How well do first-principles methods describe VCo2Si (Fm-3m)?

### Lattice constant a
| source | value | notes |
|---|---|---|
| PBE | 5.671 Å | calculated |
| LDA | 5.551 Å | calculated |
| PBEsol | 5.603 Å | calculated |
| expt. | 5.659 Å | - |
| expt. | 5.657 Å | Heusler |
| expt. | 5.65 Å | polycrystal, 295 K, X-ray diffraction |